Computed values

[PET-OMAD-S (machine-learned potential)] dolomite (MgCaC2O6): V/N = 10.6 A^3/atom [experiment: volume = 10.65 Å³/atom (diffraction)]
[GGA-PBE] AgTi2 (space group No. 139): V/N = 17.3 A^3/atom
[PET-MAD-S 1.6 (machine-learned potential)] GaBAs2 (space group No. 115), -2.4% uniaxial strain along [110]: V/N = 17.7 A^3/atom
[r²SCAN] alpha-Ti (space group P63/mmc), at 1.5 GPa: V/N = 17.1 A^3/atom [experiment: Ti (P63/mmc) at ambient pressure: volume = 17.64 Å³/atom (diffraction)]
[PBE+D3(BJ)] 2H-tin(IV) sulfide (space group No. 164), -0.5% biaxial strain in the (0001) plane: V/N = 22.4 A^3/atom
[PET-MAD-S 1.6 (machine-learned potential)] θ-tantalum mononitride (space group No. 187), +3% uniaxial strain along [0001]: V/N = 11.0 A^3/atom [experiment: unstrained TaN (P-6m2): volume = 10.78 Å³/atom (diffraction)]
[GGA-PBE] NiAs-type NiTe (space group P63/mmc): V/N = 18.5 A^3/atom [experiment: volume = 18.15 Å³/atom (diffraction)]
[LAK] cubic BaF2 (space group Fm-3m), at 7.5 GPa: V/N = 18.3 A^3/atom [experiment: BaF2 (Fm-3m) at ambient pressure: volume = 19.86 Å³/atom (diffraction)]
[PET-OMAD-S (machine-learned potential)] KSnAs (space group P63mc): V/N = 30.8 A^3/atom [experiment: volume = 31.21 Å³/atom (diffraction)]
[EAM (force field)] AlCuAu2 (space group No. 119) (remark: doubtful: it relaxed to a cell whose proportions differ from the given one's by over 8%): V/N = 15.7 A^3/atom
[GGA-PBE] AlB2-type magnesium diboride: V/N = 9.6 A^3/atom [experiment: volume = 9.68 Å³/atom (diffraction)]
[GGA-PBEsol] TaWC2 (space group No. 44): V/N = 10.8 A^3/atom
[PET-OMat-S (machine-learned potential)] lithium carbodiimide (space group No. 139), at 6 GPa: V/N = 10.7 A^3/atom [experiment: Li2CN2 (I4/mmm) at ambient pressure: volume = 11.78 Å³/atom (diffraction)]
[PBEsol+D3] AlBNAs (space group No. 160), +2.4% biaxial strain in the (10-10) plane: V/N = 12.7 A^3/atom
[BLYP] TiSiC2 (space group No. 115), +1% biaxial strain in the (110) plane: V/N = 12.3 A^3/atom
[WC] RbO3Br (space group No. 160): V/N = 16.9 A^3/atom
[GGA-PBEsol] ZnBeSeTe (space group No. 160): V/N = 22.2 A^3/atom
[GGA-PBEsol] GaBP2 (space group No. 156), +2% biaxial strain in the (0001) plane: V/N = 16.1 A^3/atom
[DFT-LDA] AuLi3 (space group No. 225), +3% uniaxial strain along [001]: V/N = 14.4 A^3/atom [experiment: unstrained AuLi3 (Fm-3m): volume = 15.64 Å³/atom (diffraction)]
[GGA-PBEsol] Co2YB2 (space group No. 139): V/N = 11.4 A^3/atom [experiment: volume = 11.84 Å³/atom (diffraction)]
[GGA-PBEsol] rutile iridium dioxide, at 3 GPa: V/N = 10.5 A^3/atom [experiment: IrO2 (P42/mnm) at ambient pressure: volume = 10.68 Å³/atom (diffraction)]
[vdW-DF] ReNb (space group No. 67): V/N = 16.9 A^3/atom
[GGA-PBEsol] C15 Pt2La: V/N = 19.4 A^3/atom [experiment: volume = 19.63 Å³/atom (diffraction)]
[PW91] L12 Cu3Pt, at 12 GPa: V/N = 12.2 A^3/atom
[GGA-PBEsol] full-Heusler SnPd2Lu: V/N = 18.1 A^3/atom [experiment: volume = 18.34 Å³/atom (diffraction)]
[EAM (force field)] Al5Pt (space group No. 123): V/N = 15.9 A^3/atom
[r²SCAN] AlBP2 (space group No. 115), at 20 GPa: V/N = 13.9 A^3/atom
[PET-MAD-S 1.6 (machine-learned potential)] ordered Ga0.5Sc0.5N (space group No. 166): V/N = 10.3 A^3/atom
[PET-OMAD-S (machine-learned potential)] BiRbS2 (space group No. 166): V/N = 28.0 A^3/atom
[PET-OMAD-S (machine-learned potential)] PbAg (space group No. 123): V/N = 22.7 A^3/atom
[r²SCAN] orthorhombic OsB2 (space group Pmmn), +2.4% biaxial strain in the (010) plane: V/N = 9.5 A^3/atom [experiment: unstrained OsB2 (Pmmn): volume = 9.18 Å³/atom (diffraction)]
[PET-OMAD-S (machine-learned potential)] pyrite-type MgSe2 (space group Pa-3): V/N = 22.1 A^3/atom